r²SCAN+rVV10 gives Zn7CoTe8 (space group P-4m2) a cell volume per atom of 27.8 Å³ per atom.

HSE06 hybrid DFT gives ordered Ga₀.₅Al₀.₅N (space group P3m1, trigonal) a theoretical direct gap Eg^dir of 4.21 eV and a theoretical Eg (with SOC) of 4.20 eV.

r2SCAN meta-GGA gives Lu₂Pb₄O₇ (space group Aem2, orthorhombic) (spin-unpolarized) a cell volume per atom of 19.2 Å³ per atom.

r2SCAN meta-GGA gives ZnSnTeO6 (space group P42nm) a cell volume per atom of 11.4 Å³ per atom.

r2SCAN meta-GGA predicts that Ti₅Mg₄N₉(3 1 0) surface (space group C2/m, monoclinic) has an E_vac − EF of 3.11 eV.

r2SCAN meta-GGA predicts that Al₈Zn₉Na₂ (space group P6₃/mmc, hexagonal) has a cell volume per atom of 16.5 Å³ per atom.

r²SCAN+rVV10 gives Bi₄Rh₃NiHf₃Lu(112̄0) surface (space group R3m, rhombohedral) (spin-unpolarized) an E_surf of 1.93 J m-2.

r²SCAN+rVV10 gives Sr₂EuP₂O₈ (space group R3̄m, rhombohedral) (remark: without LO-TO splitting) a highest optical phonon frequency at Γ of 1076 1/cm.

G0W0 from r²SCAN gives Nb₂Hf₂Ba₃KO₁₂ (space group P4̄m2, tetragonal) a G0W0 band narrowing at the Fermi level (r2SCAN starting point) of 5 %, an occupied bandwidth from G₀W₀ on top of r²SCAN of 0.34 eV and a Fermi-level renormalisation factor Z from single-shot GW on r²SCAN of 0.57.

anisotropic Eliashberg theory in r²SCAN gives Cu3Au-type InZr₃ an anisotropic Eliashberg Tc (r2SCAN) of 0.5 K.

r²SCAN+rVV10 predicts that CoBiTe (space group P2₁3, cubic) has a heat of formation of -0.04 eV atom⁻¹.

r2SCAN meta-GGA predicts that TaBi₇O₁₆ (space group P1̄, triclinic) has a rigidity modulus of 40 GPa and a tensile modulus of 99 GPa.

r2SCAN meta-GGA gives Ir₂CdTe₄ (space group Fd3̄m, cubic) a net magnetic moment μ of 0.00 Bohr magnetons per atom.

strained cells' stresses (r²SCAN) predicts that half-Heusler BiNiLu (temperature: 300, bands: hse06, carriers: holes, doping: 19) has a P-wave modulus (AMSET input) of 171 GPa.

Boltzmann equation in r²SCAN+U, with Pt's mass set to 47.9 gives TiPtO₄ (space group Cmmm, orthorhombic) (temperature: 300, mass of: Pt, mass: 47.9) a relative coherence contribution to the lattice thermal conductivity at 300 K (BTE, r2SCAN+U, mass of one element modified) of 1.68 %, a ratio of four-phonon to total scattering for heat-transporting modes at T = 300 K in an r2SCAN+U BTE calculation with the mass of one atomic species altered of 9.3 %, a κ-weighted median phonon MFP at 300 K with mass substitution on one element (Boltzmann transport, r2SCAN with Hubbard U) of 38.1 nm, a κL along a at 300 K (r2SCAN+U BTE, one element's mass changed) of 16.66 W/(m·K), a b-axis lattice thermal conductivity κl at T = 300 K from Boltzmann transport theory in r2SCAN+U, with one element assigned a different mass of 18.11 W/(m·K) and a κph ∥ c (300 K, phonon BTE, r2SCAN+U, mass of one atomic species changed) of 42.59 W/(m·K).

r²SCAN+rVV10 gives Cd2In4Sn2AsP7 (space group Cm) (temperature: 300) a κph ∥ c (300 K, BTE, r2SCAN) of 19.76 W/(m·K).

AMSET without the carriers' screening of phonons (r²SCAN's bands fitted to HSE06's, with spin-orbit coupling) gives CsScTe2 (space group R-3m) (temperature: 900, bands: hse06, carriers: electrons, doping: 19) an n-type carrier mobility at 900 K computed with AMSET of 6 cm² V⁻¹ s⁻¹, an electron mobility μe at 900 K along the second-highest-mobility axis (AMSET) of 7 cm² V⁻¹ s⁻¹, a polar optical phonon (POP) fraction of intrinsic electron scattering at 900 K of 97 %, a polar optical phonon scattering rate of electrons in the pure crystal at 900 K of 435.5 per ps, an electron mobility at n = 10¹⁹ cm⁻³ and 900 K (AMSET) of 6 cm² V⁻¹ s⁻¹ and an electrical conductivity at an electron concentration of 10¹⁹ cm⁻³ and 900 K (AMSET) of 9 S/cm.

r²SCAN+rVV10 gives Ac3S4 (space group I-43d) a theoretical electronic band gap of 0.00 eV.

r2SCAN meta-GGA gives Fe₂CoN₃ (space group Imm2, orthorhombic) a maximum local magnetic moment of 2.90 μB, a saturation magnetic polarisation Js of 0.00 T and an absolute DOS spin polarization at EF of 0.00 %.

r²SCAN+rVV10 gives TlLi₃F₆ (space group Pna2₁, orthorhombic) a cell volume per atom of 10.8 Å³ per atom.

r2SCAN meta-GGA gives Zn₃Co (space group P6₃/mmc, hexagonal) a net magnetic moment μ of 0.00 Bohr magnetons per atom.

r2SCAN meta-GGA predicts that Ga₃GeAs₃(112̄0) surface (space group R3, rhombohedral) has an E_surf of 0.83 J m-2.

r2SCAN meta-GGA gives Al2SiSe (space group I-42d) a lattice thermal conductivity along the a axis at 300 K from the Boltzmann transport equation with r2SCAN of 18.44 W/(m·K), a lattice thermal cond. κ_latt ∥ b (T = 300 K, r2SCAN, Boltzmann eq.) of 18.44 W/(m·K), a κph ∥ c (300 K, BTE, r2SCAN) of 17.42 W/(m·K), a cutoff MFP giving half of the total lattice thermal conductivity at 300 K by the BTE with the r2SCAN meta-GGA of 118.7 nm, a r2SCAN-BTE orientationally averaged lattice thermal conductivity at 300 K in the isotopically pure limit of 18.95 W/(m·K) and a four-phonon scattering rate of heat-carrying phonons normalized to their total rate at 300 K (Boltzmann equation, r2SCAN functional) of 8.0 %.

Experimentally, W0.5Mo0.5Se2 (alloy, P63/mmc) has a smallest direct gap of 1.6 eV (80 K, reflectance). HSE06 hybrid DFT predicts that ordered W₀.₅Mo₀.₅Se₂ (space group Pmma, orthorhombic) has a theoretical direct gap Eg^dir of 1.60 eV.